NbN in I41md
functional: PET-OMat-S (machine-learned potential)
average volume per atom: 11.1 Å³/atom
experiment: NbN (Fm-3m): volume 10.50 Å³/atom (diffraction)

SbO in Pm-3m
functional: PBE
average volume per atom: 17.6 Å³/atom

monoclinic ordered Zr0.5Ti0.5O2 in P21/m
functional: PBEsol
average volume per atom: 11.4 Å³/atom

tetragonal NiPtCo2Al8 in P422
functional: r2SCAN
average volume per atom: 14.4 Å³/atom

rhombohedral MgZnGe2O6 in R3
functional: PBE
average volume per atom: 10.2 Å³/atom

cubic MgCdAl4O8 in F-43m
functional: MACE-MPA-0+D3(BJ) (machine-learned potential)
average volume per atom: 10.1 Å³/atom

monoclinic CoNi6 in C2/m
functional: PBEsol
average volume per atom: 10.4 Å³/atom

monoclinic Hg2ZnSSe2 in Cm
functional: Stillinger-Weber (force field)
average volume per atom: 25.2 Å³/atom

hexagonal ZrWC2 in P-6m2
functional: r2SCAN
average volume per atom: 11.4 Å³/atom

rhombohedral HfTiC in R3m
functional: SevenNet-0 (machine-learned potential)
average volume per atom: 15.2 Å³/atom

rhombohedral GeBiSbTe4 in R3m
functional: LDA
average volume per atom: 30.3 Å³/atom

monoclinic Cu3In2AlO6 in C2/m
functional: MACE-MPA-0+D3(BJ) (machine-learned potential)
average volume per atom: 12.6 Å³/atom

monoclinic AlGaPAs in Pm
functional: GFN1-xTB (tight binding)
average volume per atom: 22.2 Å³/atom

hexagonal zirconium ruthenium phosphide
functional: PBE
average volume per atom: 15.4 Å³/atom

omega-phase zirconium
functional: EAM (force field)
average volume per atom: 23.3 Å³/atom
experiment: Zr (Im-3m): volume 23.72 Å³/atom (diffraction)

tetragonal strontium disilicide in I41/amd
functional: LDA
average volume per atom: 21.5 Å³/atom
experiment: volume 22.63 Å³/atom (diffraction)

cubic ordered InAs0.75P0.25 in P-43m
functional: MACE-MPA-0 (machine-learned potential)
average volume per atom: 28.9 Å³/atom

Sr in Fm-3m
functional: PBE
average volume per atom: 54.4 Å³/atom
experiment: volume 56.32 Å³/atom (diffraction)

CaZnCd2O4 in P-42m
functional: MACE-MPA-0 (machine-learned potential)
average volume per atom: 16.0 Å³/atom

tetragonal VNbO4 in I-4m2
functional: PBE
average volume per atom: 12.4 Å³/atom

orthorhombic Mg2ZnO3 in Cmc21
functional: PBE
average volume per atom: 12.2 Å³/atom

monoclinic TaZrSe4 in C2/c
functional: PBE+D3(BJ)
average volume per atom: 22.4 Å³/atom

Ta5NbFe7 in R3m
functional: SevenNet-l3i5 (machine-learned potential)
average volume per atom: 14.1 Å³/atom

tetragonal ordered Cd0.5Zn0.5O in P-4m2
functional: MACE-MPA-0 (machine-learned potential)
average volume per atom: 14.5 Å³/atom